Na2YAuI5Br [P1] was studied in r2SCAN+D3(BJ)-ATM, where its hole mass (harmonic mean over directions) equals 0.854 m_e.
Ti2ZnSi [P4/mmm] was studied in rMS-RPBEl, where its volume equals 14.9 Å³/atom.
Na2In4I3Cl3 [C2] was studied in r²SCAN, where its formation energy equals -1.13 eV/atom.
Zn [Fm-3m] was studied in r2SCAN+D3(BJ), where its volume equals 13.9 Å³/atom. In the lab, Zn (P63/mmc) shows a volume of 15.21 Å³/atom (diffraction).
Within WC, Ge (germanium) [Cmmm] is found to have a theoretical band gap of 0.00 eV.
Within r²SCAN, SrCu2Te2 [Fmmm] is found to have a theoretical band gap of 0.70 eV.
Within PET-OMat-S (machine-learned potential), LiNbO3-type magnesium metasilicate (at 3 GPa) is found to have a mean lattice thermal conductivity at 300 K of 17.12 W/(m K), a lattice thermal conductivity across the c axis at 300 K of 17.56 W/(m K), a lattice thermal conductivity along the c axis at 300 K of 16.25 W/(m K) and a mean lattice thermal conductivity at 300 K with a single isotope of each element of 17.37 W/(m K). Measurements on MgSiO3 (enstatite, Pbca) at ambient pressure find a thermal conductivity of 4.34 W/(m K) (293 K) and a thermal conductivity of 4.5 W/(m K) (298 K, average of literature measurements, mostly 20-35 C).
Ni3In [P63/mmc] was studied in MACE-MPA-0 (machine-learned potential), where its formation energy equals -0.07 eV/atom. In the lab, it shows a formation enthalpy of -47.1 kJ/mol (at 298 K).
Ba2MgAlBO6 [R3m] was studied in r2SCAN+D4, where its volume equals 13.3 Å³/atom.
InBSb2 [P-4m2] (+1.6% uniaxial strain along [001]) was studied in TM, where its volume equals 25.2 Å³/atom.
NaCuC2 [P4/mmm] was studied in r²SCAN (remark: without LO-TO splitting), where its highest zone-center phonon equals 2000 cm-1.
Within MACE-MPA-0 (machine-learned potential), Zr2CoAl8 [P4/mmm] is found to have a lowest optical phonon at the zone centre (negative if imaginary) of 115.5 cm⁻¹.
Cu2CrInO4 [C2/m] was studied in PBEsol+DMFT (remark: not the ground state), where its largest lasting moment of a d shell in the paramagnet equals 2.958 μB and its largest instantaneous moment of a d shell equals 3.091 μB.
Sr3CaRu4P4 [I4mm] was studied in r2SCAN+SOC, where its density of states within about 0.4 eV of the Fermi level equals 0.508 states/eV per atom.
Within PBEsol, ZrVSi [P4/nmm] is found to have a formation energy of -0.81 eV/atom.
BaSrCd4In2Ga2 [Amm2] was studied in MS-B86bl, where its formation energy equals -0.37 eV/atom.